First-principles data

Within GFN1-xTB (tight binding), W2S3Se (Pmc2_1, no. 26) is found to have an energy relative to the Pmm2 order of -0.047 meV/atom.

V3Co3B (Fd-3m) was studied in PBE, where its magnetic moment equals 0.00 μB/atom.

Within PBE, an ultrathin sheet of H2ZnO2 (isotropic in-plane strain of +0.5%) is found to have an ionization potential of 3.84 eV.

Within PBEsol, face-centered cubic Pt is found to have an elastic constant C44 of 74.60 GPa. Measurements on Pt (Fm-3m) find a C44 of 76.5 GPa (single crystal, 300 K).

GaAlAs2 (P3m1) was studied in PET-MAD-S 1.6 (machine-learned potential), where its lowest optical phonon at the zone centre (negative if imaginary) equals 70.36 cm⁻¹.

Within PBE, Ba4HfO6 (R-3c, no. 167) (+1% biaxial strain parallel to (0001), zero out-of-plane strain) (remark: doubtful) is found to have an energy relative to the unstrained cell of 1.755 meV/atom.

Within PBE, AuCuSnBi (P2/m, no. 10) (-1.6% [010] uniaxial strain) is found to have a lattice constant a of 5.365 Å, a lattice constant b of 4.375 Å, a lattice constant c of 7.782 Å, a density of 10.69 g/cm³, a mean distance to the nearest neighbour of 2.760 Å and a shortest distance from Au to its first shell of neighbours of 2.683 Å.

B1 YN was studied in r2SCAN, where its calculated smallest direct gap equals 0.991 eV. Measurements on it find a smallest direct gap of 1.45 eV (powder, optical absorption edge).

Ga2AlN3 (P3m1, no. 156) was studied in PW91, where its electron effective mass equals 0.19 m_e.

Within PET-OMat-S (machine-learned potential), Y6ScInN8 (R-3m, no. 166) (-3% biaxial strain parallel to (10-10)) is found to have a volume of 13.5 Å³/atom.

Within PBEsol, Ni3P (Pm-3m, no. 221) is found to have a density of 8.371 g/cm³, a mean distance to the nearest neighbour of 2.440 Å, a lattice constant a of 3.450 Å and a mean distance from the P site to its 12 nearest neighbours of 2.440 Å. When Ni3P (Fe3P type, I-4) is measured, the density is 7.7 g/cm³ (298 K).

NbSiC2 (P3m1, no. 156) (P3m1 ordering, 38% unlike pairs) was studied in PBEsol, where its volume equals 12.1 Å³/atom.

NbW2Mo (Pmmm) was studied in RPBE, where its formation energy equals -0.08 eV/atom.

Zr2Ni (I4/mcm) (at 3 GPa) was studied in PBEsol, where its density of states within about 0.2 eV of the Fermi level equals 0.997 states/eV per atom and its melting point equals 1360 K. In the lab, Zr2Ni (I4/mcm) at ambient pressure shows a melting point of 1393 K.

Within PBEsol, Sc2InGaO6 (R3) (-2.25% biaxial strain in the (0001) plane) (remark: doubtful) is found to have a hole mass (harmonic mean over directions) of 3.709 m_e and an energy relative to the unstrained cell of 14.16 meV/atom.

K6MgTe4 (P6_3mc, no. 186) was studied in PET-MAD-S 1.6 (machine-learned potential), where its elastic constant C44 equals 8.40 GPa, its Poisson's ratio (Hill average) equals 0.310, its longitudinal speed of sound in a polycrystal equals 2.938 km/s, its transverse speed of sound in a polycrystal equals 1.542 km/s and its elastic Debye temperature equals 149.9 K.

In3GaSe2S2 (R3m, no. 160) (+3% biaxial strain parallel to (0001), zero out-of-plane strain) was studied in PBE+D3(BJ), where its calculated band gap equals 0.39 eV.

zinc-blende InSb (F-43m, no. 216) (+3% biaxial strain parallel to (001)) was studied in LDA, where its lowest optical phonon at the zone centre (negative if imaginary) equals 170.2 cm⁻¹.

MgAlCH (P4/mmm, no. 123) was studied in PBEsol, where its bulk modulus equals 126 GPa.

An ultrathin sheet of GeSnSe4 (isotropic in-plane strain of +3.2%) was studied in PBE, where its electron affinity equals 5.71 eV.

Within rev-vdW-DF2, an ultrathin sheet of Hf3S5Se is found to have an electron effective mass of 0.42 m_e.

rhombohedral Sb was studied in PET-MAD-S 1.6 (machine-learned potential), where its bulk modulus equals 34 GPa. In the lab, Sb (R-3m) shows a bulk modulus of 42 GPa (trigonal).

Within SevenNet-0 (machine-learned potential), Sr2TiBiO6 (P4/mmm) (remark: without LO-TO splitting) is found to have a highest zone-center phonon of 719 cm-1.

Hf3ZrSe8 (I-42m, no. 121) was studied in PBEsol, where its density equals 7.526 g/cm³, its mean distance to the nearest neighbour equals 2.628 Å, its lattice constant a equals 6.459 Å, its lattice constant c equals 13.31 Å and its mean distance from the Se site to its first shell of neighbours equals 3.044 Å.

Al2O3 (R3m, no. 160) (-1.2% [0001] uniaxial strain) was studied in PBE+D4, where its volume equals 9.0 Å³/atom. Experimentally, unstrained Al2O3 (R-3c) has a volume of 8.49 Å³/atom (diffraction).

PdIr (R-3m, no. 166) (-2.4% biaxial strain parallel to (0001)) was studied in r2SCAN, where its density of states within about 0.2 eV of the Fermi level equals 1.258 states/eV per atom, its mean Fermi velocity equals 4.002 10⁵ m/s, its energy relative to the unstrained cell equals 31.62 meV/atom and its mean in-plane stress, positive in tension equals -15.05 GPa.

Within r2SCAN+rVV10, SnGe4SeTe4 (Cm) (-2% biaxial strain in the (100) plane) is found to have a lattice constant a of 7.361 Å, a lattice constant b of 4.095 Å, a lattice constant c of 17.88 Å, a density of 6.188 g/cm³, a mean distance to the nearest neighbour of 2.784 Å and a shortest distance from Ge to its first shell of neighbours of 2.783 Å.

Within PET-OMat-S (machine-learned potential), Sn2GeSiN4 (Cm, no. 8) is found to have a formation energy of -0.22 eV/atom.

WMoS2Se2 (Pm, no. 6) was studied in r2SCAN (remark: doubtful: it includes the strain energy of another functional's geometry), where its formation energy equals -0.79 eV/atom.

WAs (I4_1md, no. 109) was studied in r2SCAN, where its lowest optical phonon at the zone centre (negative if imaginary) equals 98.08 cm⁻¹.

Within r2SCAN+rVV10, HfVSe4 (C2/m, no. 12) is found to have a magnetic moment of 0.19 μB/atom.

Within PBEsol, HfNbSi2 (Pmc21) is found to have a density of states within about 0.2 eV of the Fermi level of 0.472 states/eV per atom.